Computed values

Crystal; Space group; Case; lab value; Method; Remark; Result
AlPO4; I-4; -2% biaxial strain in the (001) plane; "unstrained AlPO4 (P3221): electronic permittivity 2.32 (in the basal plane, optical value quoted from Weber's handbook); unstrained AlPO4 (berlinite, P3121): refractive index 1.524 (at 589 nm)"; DFT (PBEsol); -; "min. optical phonon freq. at Γ (imag. as negative) 128.1 cm^-1; mean electronic dielectric constant ε∞ 2.207; n∞ (orientational average) 1.486; signed birefringence (nε − nω) 0.009"
ScBN2; Aem2; on the lattice of AlBN2; -; rev-vdW-DF2; -; calculated minimum direct band gap 1.123 eV
half-Heusler TiCoSb; F-43m, #216; biaxial ε∥ = -2%, (111) plane; -; DFT (PBE); -; calculated energy band gap 1.03 eV
GaIn₂BN₄; Pm, #6; -; -; DFT (PBEsol); -; atomic volume 11.6 A^3/atom
CdSiSbCl; P3m1, #156; -; -; DFT (LDA); -; atomic volume 26.8 A^3/atom
Ti₃Ni₃Ga₂B; Amm2, #38; -; -; DFT (PBEsol); -; DOS within ~0.2 eV of EF 0.745 states/eV per atom
Mo4SSe7; P3m1; +0.5% biaxial strain in the (0001) plane; -; GFN1-xTB (tight binding); doubtful: it relaxed to a cell whose proportions differ from the given one's by over 8%; "harmonic average of the effective mass of holes over crystal directions 1.399 m_e; strain energy Es 0.505 meV per atom; average in-plane normal stress (+ tensile, − compressive) 0.786 GPa"
TiCuInAl; P4mm, #99; -; -; DFT (LDA); -; "DOS within ~0.2 eV of EF 0.579 states/eV per atom; average Fermi velocity 3.201 10⁵ m/s"